Compound	Symmetry	System	Method	Result	observed
KCr3S5	C2/m, monoclinic	-	r2SCAN meta-GGA	calculated band-gap energy 0.67 eV	-
Sr2TiReO6	Fm-3m, cubic	-	r2SCAN+U	net magnetization 0.00 μB/atom	-
Pr8Mn7O24	P-1, triclinic	-	r2SCAN+U	E_form -2.93 eV atom⁻¹	-
HgSiS3	F222, orthorhombic	-	DFT (PBE)	E_form -0.43 eV atom⁻¹	-
Tl2CdGeTe4	I-42m, tetragonal	-	r2SCAN meta-GGA	electronic contribution to the dielectric constant from r2SCAN 11.97	-
Th2Ge	I4/mcm	-	r2SCAN meta-GGA	average volume per atom 28.0 Å^3/atom	-
ZrNi3	Pm-3m	no spin	r2SCAN meta-GGA	average volume per atom 12.8 Å^3/atom	ZrNi3 (P63/mmc): volume = 13.13 Å³/atom (diffraction)
NiBe2Si	I4/mmm	-	r2SCAN meta-GGA	density 4.46 g/cm3; cohesive energy Ec 4.29 eV atom⁻¹; DOS(EF) 0.238 per eV per atom	-